- Al2 As3 N3 P4 (Amm2, #38): BEEF-vdW (remark: doubtful) N(E) within ~0.4 eV of EF 0.262 states/eV per atom
- Mo3 S6 Te2 Ti1 (P3m1, #156), -0.8% equibiaxial strain in (0001): r2SCAN+D3(BJ) N(E) within ~0.4 eV of EF 0.213 states/eV per atom, strain-induced change in total energy 1.957 meV/atom, average of the two in-plane principal stresses (tension taken as positive) -1.894 GPa
- spinel ZnTi2O4, +1% equibiaxial strain in (111): r2SCAN N(E) within ~0.4 eV of EF 0.575 states/eV per atom, strain-induced change in total energy 1.435 meV/atom, average of the two in-plane principal stresses (tension taken as positive) 2.332 GPa
- Co1 Ge1 Ta1 (P-43m, #215): r2SCAN N(E) within ~0.4 eV of EF 0.461 states/eV per atom, energy relative to the F-43m ordering 420.1 meV/atom
- IrMn (P4/mmm), +1.2% shear strain between [110] and [001]: HSE06 N(E) within ~0.4 eV of EF 0.676 states/eV per atom, spin polarisation near the Fermi level -23.31 %
- Cu1 K1 S3 U1 (Cmcm, #63), ε_[001] = +1%, uniaxial: BEEF-vdW N(E) within ~0.4 eV of EF 0.641 states/eV per atom, spin polarisation near the Fermi level 99.65 %, maximum atom-resolved spin moment 2.061 μ_B
- Co1 Mo1 Nb1 (Cm, #8), under 5 GPa pressure: HSE06 N(E) within ~0.4 eV of EF 0.619 states/eV per atom
- Pt6 Ti5 W1 (Cmmm, #65): LDA N(E) within ~0.4 eV of EF 0.839 states/eV per atom
- Ge4 Ni3 Pt1 Rh4 (P-43m, #215): OFR2 N(E) within ~0.4 eV of EF 0.465 states/eV per atom
- 4Hb-TaS2 (P63/mmc), +1.5% uniaxial strain along [1-100]: LDA N(E) within ~0.4 eV of EF 0.535 states/eV per atom
- B1 C2 Sc2 W2 (P1, #1), -1.6% equibiaxial strain in (001): HSE06 N(E) within ~0.4 eV of EF 0.315 states/eV per atom, strain-induced change in total energy 9.236 meV/atom, average of the two in-plane principal stresses (tension taken as positive) -7.111 GPa
- C3 Cd1 Hf4 (P63/mmc, #194), constrained to the Ti4CdC3 lattice: r2SCAN N(E) within ~0.4 eV of EF 0.220 states/eV per atom
- Sn6GeC5 (P3m1): r2SCAN N(E) within ~0.4 eV of EF 0.286 states/eV per atom
- ordered Sn1.5Si0.5Pb (P3m1, #156), constrained to the Sn3Ge2Si lattice: MS-PBEl N(E) within ~0.4 eV of EF 0.160 states/eV per atom
- As3 Ga1 In2 (C2/m, #12), -2% equibiaxial strain in (001): PBEsol N(E) within ~0.4 eV of EF 0.331 states/eV per atom, strain-induced change in total energy 9.347 meV/atom, average of the two in-plane principal stresses (tension taken as positive) -3.520 GPa
- ordered TiMoSe1.5Te2.5 (Cm, #8), under 8 GPa pressure: LDA N(E) within ~0.4 eV of EF 0.694 states/eV per atom
- Y3MoO6 (R-3), +3% biaxial strain in the (10-10) plane: PBEsol (remark: doubtful: a missing or small moment may come from starting with too little spin, or none) N(E) within ~0.4 eV of EF 0.587 states/eV per atom, strain-induced change in total energy 13.93 meV/atom, average of the two in-plane principal stresses (tension taken as positive) 5.548 GPa
- Cr2 Ga1 N1 (R3m, #160), ferromagnetic (11-20) planes stacked antiferromagnetically: vdW-DF-C09 N(E) within ~0.4 eV of EF 0.817 states/eV per atom, maximum atom-resolved spin moment 1.396 μ_B [experiment: Cr2 Ga1 N1 (P63/mmc): ordered moment 1.56 μB (for Cr, 6 K, neutron powder diffraction)]
- Mn1 N1 (I4/mmm, #139): r2SCAN+SOC N(E) within ~0.4 eV of EF 0.298 states/eV per atom, maximum atom-resolved spin moment 3.419 μ_B, maximum absolute site-resolved orbital moment m_orb 0.004 μ_B [experiment: Mn1 N1 (θ, tetragonally distorted rocksalt, I4/mmm): ordered moment 3.3 μB (for Mn, 298 K, neutron powder diffraction)]
- B12 Zr1 (Fm-3m, #225), +2.4% equibiaxial strain in (111): r2SCAN+rVV10 N(E) within ~0.4 eV of EF 0.100 states/eV per atom
- C1 Cr1 Ga1 V1 (P3m1, #156), ordering with P3m1 symmetry, 17% of pairs unlike: r2SCAN N(E) within ~0.4 eV of EF 0.693 states/eV per atom, energy relative to the P63mc ordering -0.797 meV/atom
- Co1 Fe1 Mn1 (Pnma, #62), +2% strain along [010], no Poisson relaxation: HSE06 N(E) within ~0.4 eV of EF 0.641 states/eV per atom, strain-induced change in total energy 7.118 meV/atom, uniaxial stress σ (positive in tension) 11.44 GPa
- Ag1 Bi1 Cu1 F8 (Cm, #8), ε_[100] = -2.25%, uniaxial: PBEsol N(E) within ~0.4 eV of EF 0.365 states/eV per atom, spin polarisation near the Fermi level -11.08 %, maximum atom-resolved spin moment 0.653 μ_B, strain-induced change in total energy 1.064 meV/atom, uniaxial stress σ (positive in tension) -0.614 GPa
- ordered Ta0.25Nb0.75AsSe (C2, #5): optB88-vdW N(E) within ~0.4 eV of EF 0.617 states/eV per atom
- Cr1 Os1 Ru4 Ti6 (Immm, #71): PBEsol N(E) within ~0.4 eV of EF 0.614 states/eV per atom, spin polarisation near the Fermi level -8.26 %, maximum atom-resolved spin moment 0.288 μ_B
- ordered Ti2InSn2.5Ge0.5 (Cm, #8): PBEsol N(E) within ~0.4 eV of EF 0.481 states/eV per atom
- C1 Sc2 Sr4 (I41/amd, #141), under 1.5 GPa pressure: PBEsol N(E) within ~0.4 eV of EF 1.996 states/eV per atom
- Co1 Ge1 Hf1 (Pnma, #62), ε_[010] = +1.5%, uniaxial: PBEsol N(E) within ~0.4 eV of EF 0.715 states/eV per atom, strain-induced change in total energy 1.909 meV/atom, uniaxial stress σ (positive in tension) 2.701 GPa
- Cu3 Se4 V1 (Imm2, #44): BEEF-vdW N(E) within ~0.4 eV of EF 0.431 states/eV per atom
- Al2 Cu1 Ni1 Rh2 (Cmmm, #65): MVS N(E) within ~0.4 eV of EF 0.561 states/eV per atom
- Cu6 Mo1 O8 (Pm-3, #200), -3.6% strain along [110], no Poisson relaxation: r2SCAN N(E) within ~0.4 eV of EF 0.720 states/eV per atom, uniaxial stress σ (positive in tension) -7.274 GPa
- ScTiHf2Pd12 (I4/mmm), -1.5% uniaxial strain along [100]: HSE06 N(E) within ~0.4 eV of EF 0.088 states/eV per atom